[r²SCAN] In5AlN3As3 [P3m1], +3% shear strain between [0001] and [11-20]: average distance from each atom to its closest neighbor = 2.248 angstrom, minimum first-shell distance around N = 1.881 angstrom, longest N–neighbour distance in the first coordination sphere = 2.304 angstrom
[PBEsol+DMFT] trigonal Cr2S3Se [P3m1]: long-time d-shell moment in the paramagnet (maximum over sites) = 0.110 Bohr magnetons, highest instantaneous on-site magnetic moment of the d electrons = 1.950 Bohr magnetons
[HSEsol] trigonal BaMnOsO6 [P312]: theoretical E_gap = 0.00 eV
[r²SCAN] monoclinic Mg2Cd2Zn3S7 [Cm]: hole effective mass (harmonic mean over directions) = 0.526 m0
[r²SCAN] monoclinic CaMgY2O8 [Cm]: theoretical E_gap = 0.00 eV
[HSE06] hexagonal Ga2Se3 [P61], on the lattice of Ga2S3: theoretical E_gap = 2.09 eV [experimental value: unstrained Ga2Se3 (β, Cc): band gap 1.98 eV (300 K, electrical)]
[LDA] tetragonal Ta2Ni2AlIn [P-4m2], on the lattice of Ta2Pt2AlIn: B_0 = 85 GPa
[BEEF-vdW] hexagonal HfW2 [P63/mmc]: cell volume per atom = 18.5 Å^3/atom [experimental value: HfW2 (Fd-3m): volume 18.16 Å³/atom (diffraction)]
[PBEsol] tetragonal CoSn2 [I4/mcm], -0.75% uniaxial strain along [001]: N(E) within ~0.2 eV of E_F = 0.478 states/eV per atom, E_strained − E_unstrained = 0.520 meV atom⁻¹, uniaxial stress (tension positive) = -1.423 GPa
[r²SCAN] monoclinic Zn2Ge2As3P [C2]: average Zn-site bond length (4 nearest neighbors) = 2.428 angstrom
[r²SCAN] ScSe2 [Pmmn] (remark: doubtful: the cell's symmetry or starting geometry may have kept it from a lower structure): N(E) within ~0.4 eV of E_F = 0.174 states/eV per atom
[PBEsol+DMFT] orthorhombic TaCo [Pmma], on the lattice of TaIr: long-time d-shell moment in the paramagnet (maximum over sites) = 0.365 Bohr magnetons, highest instantaneous on-site magnetic moment of the d electrons = 1.523 Bohr magnetons, quasiparticle mass enhancement = 1.439
[r²SCAN+rVV10] trigonal AlAgMo2O8 [P-3m1]: formation energy = -2.12 eV atom⁻¹
[PET-MAD-S 1.6 (machine-learned potential)] Zr4TiTaN6 [Amm2], +1% biaxial strain in the (100) plane: cell volume per atom = 11.6 Å^3/atom
[MACE-MPA-0 (machine-learned potential)] trigonal LaSnSbO6 [P-31c]: formation energy = -2.33 eV atom⁻¹
[TM] trigonal MgLu2S3 [P-3m1]: cell volume per atom = 18.7 Å^3/atom
[HSE06] tetragonal FrLiHgS2 [I-4m2]: formation energy = -0.94 eV atom⁻¹
[HSE06+BSE] tetragonal Mg2GeO4 [I-42d], -1.5% biaxial strain in the (001) plane: refractive index at 589 nm including excitonic effects = 1.782 [experimental value: unstrained Mg2GeO4 (Fd-3m): refractive index 1.769 (powder, at 589 nm, grain immersion in white light)]
[r²SCAN] monoclinic Ba2YZrO6 [C2/m], at 15 GPa: cell volume per atom = 14.4 Å^3/atom
[SevenNet-l3i5 (machine-learned potential)] monoclinic Zn2In2N2SO [Pm] (remark: without LO-TO splitting): ω_max(Γ) = 541 cm⁻¹
[HSE06+D3(BJ)] Ti2ZrS2Se4 [P3m1]: theoretical E_gap = 0.47 eV
[HSE06] monoclinic CaMgAg2Au3 [C2]: theoretical E_gap = 0.00 eV
[PET-MAD-S 1.6 (machine-learned potential)] tetragonal CsKTl2Pb2 [P4mm]: B_0 = 13 GPa
[HSE06+D3] C4H10 [P21/c], at 4 GPa (remark: doubtful): effective mass of electrons = 1.87 m0